compound & space group & case & functional & remark & result & expt. \\
\hline
SiC & Imm2 & at 16 GPa & PET-MAD-S 1.6 (machine-learned potential) & - & volume 10.4 Å³/atom & SiC (R3m) at ambient pressure: volume = 10.36 Å³/atom (diffraction) \\
palladium copper arsenide (PdCu$_4$As) & F$\bar{4}$3m & - & SCAN & - & density of states within about 0.2 eV of the Fermi level 0.404 states/eV per atom & - \\
Zn-Ag compound Zn$_5$Ag & P4/mmm & - & MACE-MPA-0 (machine-learned potential) & - & formation energy -0.01 eV/atom & - \\
cadmium indium sulfide (CdIn$_2$S$_4$) & I$\bar{4}$2m & - & r2SCAN+SOC & - & volume 26.0 Å³/atom & CdIn2S4 (Fd-3m): volume = 22.48 Å³/atom (diffraction) \\
indium gallium arsenide (InGa$_4$As$_5$) & I$\bar{4}$m2 & - & DFT (r2SCAN) & doubtful & mean electronic relative permittivity 12.09; long-wavelength refractive index (mean over directions) 3.477 & - \\
Ga$_2$BiAsO$_8$ & Cmmm & - & DFT-PBEsol & - & lowest optical phonon at the zone centre (negative if imaginary) 97.87 cm⁻¹ & - \\
MgZn3O4 & Cmmm & -0.8% uniaxial strain along [100] & DFT-PBEsol & - & lowest optical phonon at the zone centre (negative if imaginary) 137.7 cm⁻¹; mean lattice thermal conductivity at 300 K 9.226 W/(m K); mean lattice thermal conductivity at 300 K with a single isotope of each element 9.326 W/(m K) & - \\
calcium silver tin telluride (CaAg$_2$SnTe$_4$) & I$\bar{4}$2m & - & DFT-PBEsol & - & volume 34.7 Å³/atom & - \\
PbZn$_4$Te$_2$Se$_3$ & Cm & - & DFT-PBEsol & - & formation energy -0.45 eV/atom & - \\
palladium germanide (Pd$_5$Ge) & C2/m & on the lattice of Cu5Ge & r2SCAN+SOC & - & theoretical band gap 0.00 eV & - \\
Zn$_4$S$_3$Se & P$\bar{4}$m2 & at 4 GPa & DFT (r2SCAN) & - & static dielectric constant 8.3 & - \\
Al$_5$As$_3$Sb$_2$ & I$\bar{4}$m2 & - & hybrid DFT (HSE06) & - & theoretical band gap 1.62 eV & - \\
zirconium copper silicide (ZrCu$_2$Si$_2$) & I4/mmm & - & DFT (r2SCAN) & - & volume 14.2 Å³/atom & - \\
Ag2Ga2STe3 & C2 & - & HISS+SOC & - & transverse speed of sound in a polycrystal 1.880 km/s; elastic Debye temperature 206.6 K & - \\
BaSrBiSbO$_6$ & Cm & - & r2SCAN+D3(BJ)-ATM & - & volume 15.1 Å³/atom & - \\
MgK2ZnH2F4 & I4/mmm & - & HSE06+BSE & - & binding energy of the lowest direct exciton 1.369 eV; refractive index at 589 nm with excitons 1.683 & - \\
Lu$_2$HfIr$_3$Co$_3$In$_3$ & Imm2 & - & rev-vdW-DF2 & not the ground state; doubtful: it includes the strain energy of another functional's geometry & formation energy -0.42 eV/atom & - \\
Eu-Bi compound Eu$_2$Bi$_3$ & Immm & - & DFT (r2SCAN) & - & lowest optical phonon at the zone centre (negative if imaginary) 37.07 cm⁻¹ & - \\
MgGeN$_2$ & P3m1 & -2% uniaxial strain along [0001] & DFT (r2SCAN) & - & lattice constant a 3.222 Å; lattice constant c 5.245 Å; density 4.401 g/cm³; mean distance to the nearest neighbour 1.868 Å; shortest distance from N to its first shell of neighbours 1.752 Å; longest distance from N to its first shell of neighbours 2.109 Å & unstrained MgGeN2 (Pna21): density = 4.41 g/cm³ (X-ray density, X-ray powder diffraction) \\
silver copper gallium oxide (AgCuGa$_2$O$_4$) & P$\bar{6}$m2 & at 3 GPa & PBEsol+U & - & lowest optical phonon at the zone centre (negative if imaginary) 36.75 cm⁻¹ & - \\
ZrN2O6F2 & P-3m1 & - & r2SCAN+D3(BJ) & - & lowest optical phonon at the zone centre (negative if imaginary) -95.80 cm⁻¹ & - \\
TaIr & P4/mmm & - & DFT (r2SCAN) & without LO-TO splitting & highest zone-center phonon 177 cm-1 & - \\
Ag4CuAu3P4 & I-42m & - & hybrid DFT (HSE06) & - & theoretical band gap 0.00 eV & - \\
Cu-Al compound CuAl & P4/mmm & - & hybrid DFT (HSE06) & doubtful: this method may have relaxed the cell to another structure than the given one & density of states within about 0.2 eV of the Fermi level 0.204 states/eV per atom; mean Fermi velocity 12.33 10⁵ m/s & - \\